{"formula": "Ni6SiAs", "sg": "P4/mmm, no. 123", "xc": "TM", "remark": "doubtful: the average over energy may be far from the value at the Fermi level itself, and can even change the other way", "N(E) within ~0.2 eV of EF [states/eV per atom]": 0.597}
{"formula": "Ni4ZrTi2Sb4", "sg": "I-42m, no. 121", "xc": "PET-OMat-S (machine-learned potential)", "elastic stiffness constant C44 [GPa]": 51.11, "highest Γ-point phonon frequency of the simulation cell [cm^-1]": 262.0, "νH": 0.285, "speed of sound (longitudinal, polycrystalline) [km/s]": 4.974, "S-wave velocity of the polycrystalline material [km/s]": 2.726, "Debye temperature from elastic wave velocities [K]": 337.7}
{"formula": "AlZrB4", "sg": "Pmma, no. 51", "case": "2/2 superlattice", "xc": "HISS", "volume [Å³/atom]": 9.2}
{"formula": "delta′-niobium nitride", "case": "10 GPa", "xc": "DFT-r2SCAN", "N(E) within ~0.2 eV of EF [states/eV per atom]": 0.173, "mean Fermi speed [10⁵ m/s]": 4.794, "shear modulus (VRH average) [GPa]": 230.7, "Young's modulus E in the Hill approximation [GPa]": 574.6, "elastic stiffness constant C11 [GPa]": 677.2, "elastic stiffness constant C12 [GPa]": 256.5, "experimental value": "NbN (hexagonal epsilon-NbN, P63/mmc) at ambient pressure: shear modulus = 200.5 GPa (ceramic, 300 K, ultrasonic interferometry); NbN (ε, hexagonal, P63/mmc) at ambient pressure: Young's modulus = 480 GPa"}
{"formula": "TaLi3SSe3", "sg": "R3m, no. 160", "xc": "MACE-MPA-0+D3(BJ) (machine-learned potential)", "softest optical mode frequency at q = 0 (negative if unstable) [cm^-1]": 51.81}
{"formula": "In2O3 (indium oxide)", "sg": "C2/m, no. 12", "xc": "DFT-HSE06", "minimum distance from In to its nearest neighbors [angstrom]": 2.082, "longest In bond length in the first coordination shell [angstrom]": 2.504}
{"formula": "Rb2Pt", "sg": "Fm-3m", "xc": "DFT-PBEsol", "shear modulus (VRH average) [GPa]": 6.87, "Young's modulus E in the Hill approximation [GPa]": 17.96, "elastic stiffness constant C11 [GPa]": 28.07, "elastic stiffness constant C12 [GPa]": 9.17, "elastic stiffness constant C44 [GPa]": 5.54}
{"formula": "CrTa3", "sg": "Pm-3n, no. 223", "xc": "DFT-r2SCAN", "volume [Å³/atom]": 17.1}
{"formula": "Zr4GeSi", "sg": "I422", "xc": "DFT-r2SCAN", "N(E) within ~0.2 eV of EF [states/eV per atom]": 0.444}
{"formula": "Hf2Si2TeSe", "sg": "P4mm", "xc": "DFT-PBEsol", "ΔEf [eV atom⁻¹]": -0.92}
{"formula": "ordered Ga0.5Al0.5BN2", "sg": "R3m, no. 160", "case": "+2% equibiaxial strain in (0001)", "xc": "DFT-PBEsol", "volume [Å³/atom]": 8.6}
{"formula": "Nb3W2C5", "sg": "P-6m2, no. 187", "xc": "DFT-r2SCAN", "volume [Å³/atom]": 11.1}
{"formula": "2H-niobium disulfide", "case": "[1-100], [0001] shear strain component = +6.75%", "xc": "r2SCAN+D3(BJ)", "softest optical mode frequency at q = 0 (negative if unstable) [cm^-1]": 21.88}
{"formula": "Sc3S2", "sg": "R-3m, no. 166", "case": "ε_[0001] = +2.4%, uniaxial", "xc": "DFT-r2SCAN", "ρ × λ parallel to the c axis [10⁻¹⁶ Ω m²]": 18.38, "E(ε) − E(0) [meV/atom]": 4.354, "σ_uniaxial (tensile > 0) [GPa]": 2.956}
{"formula": "CsRbPtH2", "sg": "R3m", "xc": "DFT (LDA)", "calculated bandgap energy [eV]": 2.38}
{"formula": "ordered In0.25Al0.75As0.25Sb0.75", "sg": "P3m1, no. 156", "xc": "DFT-r2SCAN", "volumetric mass density [g cm⁻³]": 4.537, "mean nearest-neighbor separation [angstrom]": 2.621, "lattice parameter along the a axis [angstrom]": 4.333, "cell length c [angstrom]": 14.32, "average distance from the Al site to its 4 nearest neighbors [angstrom]": 2.634}